DFT results

cubic Ti6PtAu (Pm-3, #200), neutral Au-site vacancy, 32-atom host supercell, chemical potentials taken from the elemental phases | r²SCAN | formation energy 4.42 eV
monoclinic PtInF6 (C2/m, #12), Ge atom occupying an In lattice site, substituted fraction x = 1/4 | r2SCAN+D3(BJ) | N(E) within ~0.4 eV of EF 0.357 states/eV per atom
Mg3Y2Cu (P63/mmc), (10-10) surface, 5.1 Å film | HSE06 (remark: doubtful) | N(E) within ~0.2 eV of EF 0.748 states/eV per atom
rhombohedral Hf2WTiC4 (R3m, #160) | r2SCAN+D3(BJ) | N(E) within ~0.4 eV of EF 0.230 states/eV per atom
RbAgO2 (Cmcm), (100) surface, 4.6 Å film | LDA | valence band maximum below the vacuum level 3.78 eV
monoclinic NbTe2 (C2/m), Cd substituting for Nb (site 2 of 2), 1 in 9 | r2SCAN+SOC | N(E) within ~0.4 eV of EF 0.513 states/eV per atom
tetragonal CaMgY2 (P4mm, #99), neutral Y-site vacancy (next to 4 Ca and 8 Y), cell size N_atoms = 32 | r2SCAN+SOC | N(E) within ~0.4 eV of EF 1.281 states/eV per atom
alpha-GaBr2 (Pnna), (001) surface, 5.0 Å film | r²SCAN | conduction band minimum below the vacuum level 3.08 eV
monoclinic ordered AlP0.4As0.4Sb0.2 (Cm, #8) | HSE06 | calculated direct gap Eg,dir 1.632 eV
monoclinic Mg6Pt5Au (P2/m, #10), neutral Pt-site vacancy (next to 8 Mg and 4 Pt), 24-atom host supercell, chemical potentials taken from the elemental phases | MACE-MPA-0 (machine-learned potential) | formation energy 1.83 eV
orthorhombic ordered Zr0.5Ti0.5TaN2 (Pmm2, #25), Hf atom occupying a Zr lattice site, -1% biaxial strain in the (001) plane (indexed on the ordered cell), 1 in 4 | rev-vdW-DF2 | N(E) within ~0.4 eV of EF 0.354 states/eV per atom
Mo2Zn, (10-10) film, t_film ≈ 12 Å, surface ∥ parent {211}_cubic, outermost Mo → Nb | MGGAC | total magnetic moment per atom 0.10 μB/atom
InSe2 (C2/m), sheet, 3 layers | HLE16 | valence band maximum below the vacuum level 7.18 eV
tetragonal ordered LaRuSn0.5Si0.5 (P4mm, #99) | PBEsol+DMFT | largest screened d-shell local moment in the paramagnetic phase 0.090 μ_B | largest instantaneous d-shell moment m_inst 1.464 μ_B | quasiparticle mass enhancement factor m*/mb 1.056
monoclinic Sr2FeTaO6 (P2_1/c, #14), (010) face, 8.4-Å-thick slab | HSE06 (remark: not the ground state) | calculated energy gap 2.75 eV; vs lab value: Sr2FeTaO6 (alloy, Pnma): band gap = 2.08 eV (nanostructure, diffuse reflectance)
Ag2CuVTe4 (P-42m) | PBEsol | direction-averaged hole mass mh (harmonic mean) 0.492 m_0 | median photon energy of the optical transitions 2.630 eV
tetragonal Li4IrO5 (I4/m, #87) | SevenNet-0 (machine-learned potential) (remark: doubtful: it relaxed to a cell whose proportions differ from the given one's by over 8%) | incompressibility 52 GPa
LiPdH (P4/mmm) | LDA | N(E) within ~0.4 eV of EF 0.142 states/eV per atom
hexagonal ScRu6P4 (P-6m2, #187), neutral Ru-site vacancy (11-fold site), 33-atom host supercell, chemical potentials taken from the elemental phases | rMS-RPBEl (remark: doubtful: it includes the strain energy of another functional's geometry) | formation energy 1.73 eV
triclinic Li6Nb2O7 (P-1, #2) | LDA | calculated largest spacing between adjacent energy levels near the Fermi level 2.130 eV | calculated HOMO-LUMO energy gap ΔEHL 0.048 eV
tetragonal Ru2Co2CuAl5 (P4/mmm, #123), neutral Ru on the Al site (next to 6 Al, 4 Cu and 4 Ru), 40-atom host supercell, chemical potentials taken from the elemental phases | r²SCAN | formation energy 2.09 eV
triclinic Pb4Sn3Te7 (P-1, #2), neutral Te-site vacancy (next to 2 Pb and 4 Sn), cell size N_atoms = 28 | HSE06 | calculated HOMO-LUMO energy gap ΔEHL 0.185 eV
tetragonal ordered CaAu5Al0.5Ga0.5 (P-4m2, #115) | LDA (remark: doubtful: it includes the strain energy of another functional's geometry) | CaAu5Ga–CaAu5Al mixing energy (I-4m2 endmembers as reference) -0.949 meV per atom
triclinic ordered SrTe0.75Se1.25 (P1, #1) | r²SCAN | crystal density 4.832 g/cm3 | ⟨dNN⟩ 2.790 Å | unit-cell parameter a 4.892 Å | unit-cell edge length b 9.126 Å | c 9.623 Å | ⟨dNN⟩ for Se 2.560 Å
tetragonal LuSc5Ru4Al2 (I4/mmm, #139) | PET-OMAD-S (machine-learned potential) | Voigt–Reuss–Hill shear modulus 59.98 GPa | E_Hill 153.0 GPa | maximum zone-centre vibrational frequency of the computational cell 311.8 cm⁻¹ | Sc3Ru2Al–Lu3Ru2Al mixing energy (P4/mmm endmembers as reference) 6.681 meV per atom | Poisson's ratio from the Hill-averaged bulk and shear moduli 0.275 | polycrystalline longitudinal sound velocity 5.300 km s⁻¹
TaNi3 (Pm-3n) | rev-vdW-DF2 | N(E) within ~0.4 eV of EF 0.852 states/eV per atom
rhombohedral SrMg2Zn2In2 (R-3m, #166), (11-20) face, 4.6-Å-thick slab | r2SCAN+D3(BJ)+SOC | work function Φ 3.71 eV
monoclinic Ni7Cu3 (C2/m, #12) | r2SCAN+rVV10 (remark: doubtful: it includes the strain energy of another functional's geometry) | E_f 0.06 eV atom⁻¹
hexagonal ordered VCl1.5Br1.5 (P-62m, #189), Cd atom occupying a vanadium lattice site, substituted fraction x = 1/6 | LDA | N(E) within ~0.4 eV of EF 0.611 states/eV per atom | spin polarization P close to the Fermi level 86.97 % | net spin magnetisation per cell 8.999 μ_B | max. atomic spin moment ms 1.852 μ_B
cubic Nb2MoCo (Fm-3m, #225), (110) face, 8.8-Å-thick slab | rev-vdW-DF2 | work function Φ 4.70 eV
BaCd (Pm-3m), (110) surface, 5.9 Å film | LDA (remark: doubtful: it includes the strain energy of another functional's geometry) | surface formation energy 0.51 J/m²
orthorhombic ordered Ge0.125Si0.875 (Pmn2_1, #31), neutral Si-site vacancy (site 6 of 7), 32-atom supercell, Si-rich conditions | vdW-DF2 (remark: doubtful: it includes the strain energy of another functional's geometry) | formation energy 2.57 eV